Simulation summary

Task: estimate the HSE06 result for Sr2MgS3 (P-3m1).
Answer: calculated energy gap 3.44 eV

Q: What does r2SCAN give for Ta2Te3 (#12)?
A: The calculated energy gap is 0.00 eV.

Task: estimate the HSE06 result for LiBaPb2MgF9 (#107).
Answer: calculated energy gap 6.24 eV

Task: estimate the r²SCAN+rVV10 result for Hg2ScBr5 (#12).
Answer: calculated energy gap 2.20 eV

Task: estimate the HSE06 result for I2O5 (#4).
Answer: calculated energy gap 3.76 eV

Task: estimate the DD-r²SCANH with spin-orbit coupling result for HeCs2SiF6 (#225).
Answer: calculated energy gap 13.94 eV

Q: What does PBE give for VReB2 (#38)?
A: The calculated energy gap is 0.00 eV.

Q: What does r²SCANh give for ordered Sc0.5Al0.5N (#166)?
A: The calculated energy gap is 1.86 eV.

Task: estimate the HSE06 result for KNaSe (#62).
Answer: calculated energy gap 3.03 eV

Task: estimate the r²SCAN+rVV10 result for Sr3(OH)2F4 (#139).
Answer: calculated energy gap 5.99 eV

Task: estimate the an optimally tuned hybrid with spin-orbit coupling result for Ba3In2O5Cl2 (#139).
Answer: calculated energy gap 3.65 eV

Q: What does HSE06 give for CsTe4 (#14)?
A: The calculated energy gap is 0.90 eV.

Q: What does HSE06 give for HSi3O5F (#40)?
A: The calculated energy gap is 7.96 eV.

Q: What does HSE06 give for LaSeF (#194)?
A: The calculated energy gap is 2.62 eV.
In experiments on it, the band gap is 2.81 eV (powder, diffuse reflectance).

Q: What does r2SCAN give for ThBi2 (#129)?
A: The calculated energy gap is 0.00 eV.

Task: estimate the r2SCAN result for Rb2TlCuF6 (#225).
Answer: calculated energy gap 0.25 eV